First-principles data

compound; space group; system; measured; method; remark; result
Ge2NiPd2Pt; P-4m2; -; -; DFT-PBE; -; volume per atom 15.0 A^3/atom
AlInSb2; P3m1; lattice parameters set to InGaSb2 values; -; DFT-PBEsol; without LO-TO splitting; highest Γ-point phonon frequency 307 cm-1
Ca2PbSn5; Pmmm; +4.5% shear strain between [100] and [001]; -; DFT-PBE; -; calculated band gap 0.00 eV
4H-Ge; P63/mmc; +1.2% biaxial strain parallel to (0001); unstrained Ge (Fd-3m): volume 22.64 Å³/atom (298 K, diffraction); Tersoff (force field); -; volume per atom 23.1 A^3/atom
LuO8Ta2Y; C2; uniaxial strain ∥ [010]: +1%; -; DFT-r2SCAN; -; "lattice constant a 6.953 Å; unit-cell edge length b 11.02 Å; c 5.041 Å; crystallographic density Dx 8.565 g/cc; average nearest-neighbor distance ⟨dNN⟩ 1.961 Å; d_min(Ta–first shell) 1.866 Å"
Ni5Pd; R32; ferromagnetically ordered; -; DFT-PBE; -; volume per atom 11.7 A^3/atom
N3Nb2Ti; P2/m; -; -; DFT (LDA); -; density of electronic states g(E) within roughly 0.4 eV on either side of the Fermi level 0.477 states/eV per atom
Re4SeTe7; P3m1; -; -; DFT-r2SCAN; -; density of electronic states g(E) within roughly 0.4 eV on either side of the Fermi level 0.756 states/eV per atom
CoGeSiZr; Pm; -; -; PW91; doubtful: it includes the strain energy of another functional's geometry; enthalpy of formation -0.36 eV/atom
LiNa3S4; P-6m2; uniaxial strain ∥ [0001]: -2%; -; DFT-PBEsol; -; calculated smallest valence-to-conduction band gap at the same k-point 1.190 eV
Bi2Sb2Se3Te3; -; two-dimensional crystal, isotropic in-plane strain of +1.6%; -; DFT (LDA); -; "E_strained − E_unstrained 3.944 meV/atom; mean in-plane stress (σxx + σyy)/2 (negative in compression) 1.281 N/m"
BiMnO2F2; C2/c; -; -; PBE+U; -; magnetization M 0.67 μ_B/atom
CuMnAs; Pmm2; +0.5% biaxial strain in the (001) plane; CuMnAs (Pnma): ordered moment 4.3 μB (for Mn, give or take 0.2, at 6 K, by neutron diffraction, on a single crystal of Cu₀.₉₈Mn₀.₉₆As); DFT-PBE; -; "density of electronic states g(E) within roughly 0.2 eV on either side of the Fermi level 0.622 states/eV per atom; spin polarisation near the Fermi level 11.48 %; maximum site-projected spin moment 3.165 μB"
ScTl2GaSe4; P2/m; -; -; PET-OMat-S (machine-learned potential); -; lowest ω_opt(Γ) (< 0 if imaginary) -29.19 cm-1
half-Heusler BiCuMg; F-43m; -; -; DFT-r2SCAN; -; "density of electronic states g(E) within roughly 0.2 eV on either side of the Fermi level 0.158 states/eV per atom; Fermi velocity averaged over the Fermi surface 7.842 10⁵ m/s"
rock-salt NY; Fm-3m; uniaxial strain ∥ [110]: -0.8%; -; DFT-PBEsol; -; "E_strained − E_unstrained 0.967 meV/atom; σ_uniaxial (tensile > 0) -2.490 GPa"
Ta2Pt3SSe9; P3m1; -; -; optB88-vdW; doubtful: it includes the strain energy of another functional's geometry; enthalpy of formation -0.47 eV/atom
Mo5Ta3; Pmmm; -; -; MACE-MPA-0 (machine-learned potential); -; enthalpy of formation -0.11 eV/atom
BaCaO6Zr2; Amm2; -; -; DFT-PBEsol; -; "lattice constant a 8.257 Å; unit-cell edge length b 5.833 Å; c 5.948 Å; crystallographic density Dx 5.284 g/cc; average nearest-neighbor distance ⟨dNN⟩ 2.145 Å; shortest Zr nearest-neighbor distance 2.029 Å"
O5Ta2; Cmmm; uniaxial strain ∥ [010]: +0.75%; -; DFT-PBEsol; doubtful; conduction-band effective mass 0.40 mₑ
Mg3S2Se2Zn; I4/mmm; under uniaxial strain of +2.25% in the [100] direction, other dimensions fixed; -; DFT-PBE; -; "average nearest-neighbor distance ⟨dNN⟩ 2.658 Å; d_min(Se–first shell) 2.664 Å; largest Se–ligand distance in the first coordination shell 2.724 Å"
FeNbO4Tl; P4322; -; -; PBE+U; -; magnetization M 0.57 μ_B/atom
NiAs-type SnCu; P63/mmc; -; -; DFT-PBEsol; -; "density of electronic states g(E) within roughly 0.2 eV on either side of the Fermi level 0.311 states/eV per atom; Fermi velocity averaged over the Fermi surface 11.53 10⁵ m/s"
GeSb2Se5Sn; R3m; -; -; DFT (LDA); -; enthalpy of formation -0.24 eV/atom
YScB2N4; Cm; -; -; DFT (LDA); doubtful; directional harmonic mean hole mass ⟨1/mh*⟩⁻¹ 1.156 mₑ
MnAgAl2; P4/mmm; on the lattice of MnNiAl2; -; DFT (LDA); -; magnetization M 0.27 μ_B/atom
AlGaMo6; Pm-3; -; -; DFT (LDA); -; calculated band gap 0.00 eV
InSbSe2Te; R3m; lattice parameters set to SbGaSe2Te values; -; PBE+D3(BJ); -; calculated band gap 0.00 eV
ZrTiN2; P-6m2; started as P3m1; -; DFT-PBEsol; -; calculated band gap 0.00 eV
NbP2Ta; Imm2; -; -; DFT-r2SCAN; -; E − E(C2 ordering) -0.471 meV/atom
InN2Sc; P3m1; -2% biaxial strain parallel to (0001); -; DFT-PBE; -; "E_strained − E_unstrained 8.742 meV/atom; mean in-plane stress σ∥ (positive = tensile) -4.682 GPa"
TiZn; Pm-3m; lattice parameters set to ZnLi values; -; DFT-r2SCAN; -; "polycrystalline shear modulus in the Voigt-Reuss-Hill approximation 66.55 GPa; isotropic Young's modulus in the Voigt–Reuss–Hill (VRH) scheme 175.9 GPa; C11 196.2 GPa; C12 148.6 GPa; C44 128.4 GPa; polycrystalline Poisson's ratio ν (Hill average) 0.322"